compound & space group & system & experimental value & method & result \\
\hline
ScCuO2 & P3m1 & - & ScCuO2 (P63/mmc): volume 12.77 Å³/atom (100 K, diffraction) & DFT (PBE) & V/N 12 A^3/atom \\
BiSbO4 (bismuth antimonate) & Cmmm & +0.8% uniaxial strain along [001] & - & PBE+D3 & strain energy Es 0.595 meV per atom; tension-positive uniaxial stress 1.589 GPa \\
CSiO4 & F-43m & - & - & DFT (PBE) & bulk modulus K 174 GPa \\
Li8PbO6 (octalithium plumbate) & R-3 & -0.8% uniaxial strain along [0001] & - & DFT (PBEsol) & electron effective mass m* 0.68 mₑ \\